First-principles data

Compound	Symmetry	Case	Method	Remark	Computed Eg [eV]	experiment
NbTi3Se6Te2	P3m1, no. 156	-	optPBE-vdW	-	0.00	-
SrCaV2O7	C2, no. 5	same cell size and shape as CaCdV2O7	r²SCANh	-	4.70	-
Si2CN4	Aea2, no. 41	-1.5% equibiaxial strain in (010)	GLLB-SC	-	7.23	-
KYbBr3	Pm-3m, no. 221	-	ωB97X	4f levels left out	9.35	-
Na2TlFeO4	P2/m, no. 10	-	CAM-B3LYP	-	5.52	-
ordered In0.25Ga0.75Te0.5Se0.5	Cm, no. 8	under uniaxial strain of -1% in the [010] direction	TASK	doubtful: the result may owe much to the strain of another method's geometry	1.41	-
RbCrSnSe4	P1, no. 1	P1 ordering, 56% unlike pairs	PBEsol+DMFT	-	1.04	-
In2Ga4Te5Se	Cm	-1.5% biaxial strain in the (010) plane	HSE06+D3	-	1.49	-
C3H12GaN	R3m, no. 160	-	DD-r²SCANH	-	9.04	-
CsCl-type ruthenium aluminide	-	+1.6% equibiaxial strain in (110)	HSE06	-	0.00	unstrained RuAl (Pm-3m): band gap = 0 eV (metallic, no gap)
IrRh2Fe3Pt2	Fmmm	-	r2SCAN	-	0.00	-
Ca2MoO5	C2, no. 5	-1.5% equibiaxial strain in (001)	LDA	-	3.04	-
In3AlGa2P3Sb3	P31c, no. 159	-	r2SCAN	-	0.33	-
MnTiSb2	P-3m1, no. 164	ferromagnetic alignment	MS-B86bl	-	0.00	-
WNb3S7Te	Pm, no. 6	-1.2% equibiaxial strain in (001)	v2-sregTM	-	0.00	-
AuAl3In2Se8	P-4, no. 81	same cell size and shape as AgAl3In2Se8	evGW0@r²SCAN	-	1.52	-
Pt5PdS12	C2/m, no. 12	same cell size and shape as Pt5PdSe12	HSE06+D3(BJ)	-	1.22	-
C2H6Cl5SeTa	Cmc21, no. 36	-	PBE0	-	3.97	-
Ge2SiN4	I-42d, no. 122	under uniaxial strain of +2% in the [001] direction	r2SCAN	-	3.12	-
WCrNi	Imma	+2% biaxial strain in the (010) plane	MS2	-	0.00	-
SnSiSSe3	P21/m	-	r2SCAN	-	0.91	-
S (sulphur)	I4/mmm, no. 139	under an applied pressure of 3 GPa	HISS	-	0.00	S (orthorhombic, Fddd) at ambient pressure: band gap = 2.6 eV
α-nitrogen	Pa-3, no. 205	relaxed from P213	evGW@r²SCAN	-	15.23	N2 (Pa-3): optical gap = 8.5 eV (film, 6 K, VUV absorption)
Zn2Cd3S3Te2	R3m	-	revTPSS	doubtful: the gap is so narrow that the bands may be crossed or inverted	0.03	-